Calculated properties

crystal & symmetry & case & expt. & method & remark & result \\
\hline
Ti3Mo3Co7 & R3m & +1.5% biaxial strain in the (11-20) plane & - & DFT-PBEsol & - & volume 13 Å³ per atom \\
Ba$_2$LaCu$_2$InO$_7$ & No. 25 & - & - & DFT-PBE & doubtful & density of states within about 0.4 eV of the Fermi level 0.172 states/eV per atom \\
AsPF$_{10}$ & No. 2 & - & - & PBE+D3(BJ) & - & theoretical smallest direct gap 4.087 eV \\
Ta$_3$Ru$_3$Ge$_2$Si & No. 174 & - & - & DFT-PBE & doubtful: it includes the strain energy of another functional's geometry & formation energy -0.4 eV per atom \\
M'-lutetium tantalate & - & [010] axis strained uniaxially by -1% & - & DFT-PBEsol & - & longest distance from Lu to its first shell of neighbours 2.452 Å; mean transverse strain 0.222 % \\
cadmium chloride & No. 166 & +1.5% (0001) biaxial strain & - & PBE+D3(BJ) & - & static dielectric constant 7 \\
LiAgGa$_2$S$_4$ & No. 121 & +2.4% (001) biaxial strain & - & PBEsol+D3 & doubtful: the differences between the cells may be largely numerical noise or rounding & electron effective mass 0.22 electron masses \\
In3Ga2AlP6 & C222 & - & - & DFT-PBEsol & - & longitudinal speed of sound in a polycrystal 5.488 km/s; transverse speed of sound in a polycrystal 3.049 km/s; elastic Debye temperature 357.1 K \\
WC-type molybdenum mononitride & - & [1$\bar{1}$00] axis strained uniaxially by +1% & unstrained MoN (P63mc): volume = 10.01 Å³/atom (diffraction) & DFT-PBEsol & - & volume 10 Å³ per atom \\
FeSi2 & P4/mmm & -0.75% uniaxial strain along [100] & unstrained FeSi2 (orthorhombic β, Cmce): band gap = 0.85 eV (298 K, direct) & DFT-PBE & - & theoretical band gap 0.0 eV \\
SnCSi$_2$O$_8$ & No. 156 & - & - & revPBE+D3(BJ) & doubtful: it includes the strain energy of another functional's geometry & formation energy -1.7 eV per atom \\
In$_5$AlP$_6$ & No. 156 & - & - & GFN1-xTB (tight binding) & - & shear modulus (Hill average) 25.60 GPa; Young's modulus (Hill average) 68.22 GPa; elastic constant C11 104.4 GPa; elastic constant C12 52.81 GPa; elastic constant C13 44.63 GPa; elastic constant C33 117.3 GPa \\
orthorhombic ditungsten carbide & - & [001] axis strained uniaxially by +1.6% & - & DFT (r2SCAN) & - & lowest optical phonon at the zone centre (negative if imaginary) 93.45 cm⁻¹ \\
vanadium disilicide & No. 63 & lattice parameters set to TiSi$_2$ values & - & DFT-PBE & - & mean distance to the nearest neighbour 2.513 Å; mean distance from the V site to its 10 nearest neighbours 2.667 Å \\
rubidium pertechnetate & No. 88 & at a pressure of 3 GPa & - & DFT (r2SCAN) & - & theoretical smallest direct gap 3.798 eV \\
VWS4 & P-6m2 & - & - & PBE+D3(BJ) & - & density 5.937 g/cm³; mean distance to the nearest neighbour 2.373 Å; lattice constant a 3.146 Å; lattice constant c 11.85 Å; mean distance from the V site to its 6 nearest neighbours 2.342 Å \\
B2NSb & Cmm2 & - & - & optB88-vdW & - & volume 17 Å³ per atom \\
tetragonal zirconium dioxide & - & - & band gap = 5.8 eV (tetragonal) & r2SCAN0 & - & theoretical band gap 6.9 eV \\
Ta3N5 & Imm2 & -1.5% biaxial strain in the (001) plane & unstrained Ta3N5 (Cmcm): volume = 12.73 Å³/atom (diffraction) & PET-OMAD-S+D3(BJ) (machine-learned potential) & - & volume 11 Å³ per atom \\
Cu2FeSnSe4 & Fmm2 & -1.6% biaxial strain in the (100) plane & - & DFT-PBEsol & - & magnetic moment 0.0 μB per atom \\
Ru3O4 & Fd-3m & - & - & DFT-PBEsol & - & volume 11 Å³ per atom \\
AuInTe$_2$ & No. 187 & at a pressure of 2 GPa & - & PBE+D4 & - & density of states within about 0.4 eV of the Fermi level 0.433 states/eV per atom \\
terbium arsenide & No. 225 & uniaxial [110] strain of +1%, laterally clamped & - & DFT-PBEsol & - & mean distance to the nearest neighbour 2.880 Å; shortest distance from As to its first shell of neighbours 2.880 Å; longest distance from As to its first shell of neighbours 2.894 Å \\
AlInO$_3$ & No. 148 & - & - & mBJ & - & theoretical band gap 4.4 eV \\
WMoO$_4$ & No. 14 & - & - & DFT-PBEsol & - & density of states within about 0.4 eV of the Fermi level 0.298 states/eV per atom \\
Hf$_4$CN$_3$ & No. 47 & at a pressure of 3 GPa & - & DFT (r2SCAN) & - & theoretical band gap 0.0 eV \\
zinc disulfide & No. 205 & - & - & WC & - & volume 17 Å³ per atom \\
Nb$_4$AsP$_3$ & No. 8 & +3% (001) biaxial strain & - & DFT (LDA) & - & energy relative to the unstrained cell 26.42 meV/atom; mean in-plane stress, positive in tension 8.825 GPa \\
CoPtSi4 & P4/mmm & - & - & revTPSS & - & density of states within about 0.2 eV of the Fermi level 0.205 states/eV per atom \\
BaSrZr$_2$S$_6$ & No. 187 & lattice parameters set to BaSrTi$_2$S$_6$ values & - & DFT (LDA) & - & theoretical band gap 0.0 eV \\
YVO3 & Imma & - & YVO3 (Pnma): volume = 11.14 Å³/atom (diffraction) & DFT-PBEsol & - & volume 11 Å³ per atom \\
Sn$_3$Ge$_5$Si$_4$ & No. 156 & - & - & PET-MAD-S 1.6 (machine-learned potential) & - & volume 25 Å³ per atom \\